First-principles data

NiFeO2(OH)2 (space group P1) by r²SCAN+rVV10 => net spin moment 0.00 μ_B/atom
trigonal Na2Co3Sb2O7 (space group P3), double counting: following, kelvin: 600 by PBEsol+DMFT at 600 K, paramagnetic => computed energy gap of the paramagnetic state from dynamical mean-field theory 3.0 eV, largest long-lived local moment of the paramagnet along a single axis from dynamical mean-field theory 2.8 Bohr magnetons, largest single-axis instantaneous local moment from dynamical mean-field theory 2.87 Bohr magnetons
griceite (LiF) by PBE0 => computed smallest direct gap 12.29 eV, crystallographic density Dx 2.67 g cm⁻³ [experiment: band gap 13.7 eV (single crystal, direct), density 2.6 g/cm³ (single crystal, 293 K)]
tetragonal RbAuBr3 (space group I4/mmm) by r²SCAN+rVV10 => formation energy from the elements -0.96 eV per atom
GaO (space group P63/mmc) by r²SCAN+rVV10 => formation energy from the elements -1.63 eV per atom
tetragonal LaMnRuO6 (space group P4/nmm) by r2SCAN meta-GGA => formation energy from the elements -2.10 eV per atom
cubic Rb2PdF6 (space group Fm-3m) by HSE06 hybrid DFT => computed bandgap energy 4.78 eV
rhombohedral La4As3 (space group R-3m) by DFT (PBE) => net spin moment 0.00 μ_B/atom
MgAgSb (space group Cmcm), compare: mixture by RPBE => volume V from the Hammer–Hansen–Nørskov functional (RPBE) 24.03 Å^3/atom, E_form (GGA-RPBE) -0.155 eV per atom [experiment: MgAgSb (I-4c2): volume 22.27 Å³/atom (diffraction)]
tetragonal CsLiMn2Sb2 (space group I4mm) by HSE06 hybrid DFT => highest magnetic moment on any atom 4.37 Bohr magnetons, magnetic polarization J 0.00 T
cubic Na2SrC (space group Fm-3m) by r²SCAN+rVV10 => net spin moment 0.00 μ_B/atom
tetragonal SrCoO3 (space group P4/mmm) by r²SCAN+U => crystallographic density Dx 5.77 g cm⁻³, formation energy ΔEcp relative to the most competing phases 81 meV atom⁻¹, DOS(EF) 0.26 per eV per atom [experiment: SrCoO3 (perovskite, Pm-3m): density 5.605 g/cm³ (from unit-cell volume)]